Calculated properties

r²SCAN+D3(BJ) predicts that a sheet of TiSnPt2Se8 (Cm) (3 layers) has a calculated band gap of 0.6 eV.
MS1 gives a Sn_Al center in TiCo2Al2 (I4/mmm) (1 in 10) a density of states within about 0.4 eV of the Fermi energy of 0.736 states/eV per atom, a near-EF spin polarization of -20.18 %, a total spin moment ms of the cell of 13.88 μB and a max. atomic spin moment ms of 1.509 μB.
r2SCAN gives a Ti_Mg center in chalcopyrite magnesium silicon phosphide (1 in 8) a total spin moment ms of the cell of 2 μB and a max. atomic spin moment ms of 1.358 μB.
HSE06 predicts that a neutral O vacancy (next to 2 Pt and 1 Sn) in SnPtO4 (P2/m) (24-atom cell) has a calculated width of the largest electronic gap close to EF of 1.514 eV and a calculated E_gap (HOMO-LUMO) of 1.514 eV.
HSE06 gives the (001) surface of pyroxene-type iron metagermanate (5.0 Å film) a magnetic moment per atom of 0.8 Bohr magnetons per atom.
MS0 gives the (001) surface of MgRuO4 (P21/c) (10.0 Å film) a density of states within about 0.2 eV of the Fermi energy of 0.703 states/eV per atom.
r2SCAN predicts that the (10-11) surface of AlB2-type magnesium diboride (P6/mmm) (10.6 Å film) has an E_surf of 1.9 J m⁻².
When FeO (Fm-3m) is measured, the ordered moment is 4.03 μB (for Fe, for the composition Fe₀.₉₉O, at 8 K, by neutron diffraction, on a powder). r2SCAN gives wüstite (iron(II) oxide) a density of states within about 0.4 eV of the Fermi energy of 0.674 states/eV per atom, a near-EF spin polarization of -99.77 % and a max. atomic spin moment ms of 3.678 μB.